Calculated properties

2H-tantalum diselenide (P63/mmc), +1.12% shear strain between [1-100] and [0001] by HSE06+D3(BJ) → calculated band gap E_g 0.00 eV [lab value: unstrained TaSe2 (2H, P63/mmc): band gap = 0 eV (a metal, no gap)]
GeO14Si3Y4 (Pm) by r2SCAN meta-GGA → direction-averaged optical dielectric constant 3.164, direction-averaged n(0) 1.779
Al4GaIn3La2 (Amm2) by MACE-MPA-0 (machine-learned potential) → Voigt–Reuss–Hill shear modulus 22.66 GPa, polycrystalline Young's modulus (Hill) 59.45 GPa, ω_max(Γ) of the simulation cell 287.1 cm-1, excess enthalpy over a mechanical mixture of I4/mmm LaGa2Al2 and I4/mmm LaIn2Al2 -13.53 meV atom⁻¹, Poisson's ratio (Hill) 0.312, polycrystalline P-wave velocity 3.840 km/s
cesium lead trichloride (Pm-3m), on the lattice of CsYbCl3 by GGA-PBEsol (remark: doubtful) → softest optical mode frequency at q = 0 (negative if unstable) -42.99 cm-1
FeGe3Rh4 (P4/mmm) by PBEsol+DMFT → maximum long-time d-shell magnetic moment in the paramagnetic phase 2.806 μB, largest instantaneous d-shell magnetic moment 2.943 μB
Lu3MoO6 (R-3) by PET-OMat-S (machine-learned potential) → softest optical mode frequency at q = 0 (negative if unstable) 89.79 cm-1
Cu2GeSTe2 (Imm2), +1.5% uniaxial strain along [001] by HSE06 hybrid DFT → atomic volume 24.1 Å3/atom
antiperovskite InLa3N (Pm-3m) by GGA-PBEsol → atomic volume 26.0 Å3/atom [lab value: volume = 26.96 Å³/atom (diffraction)]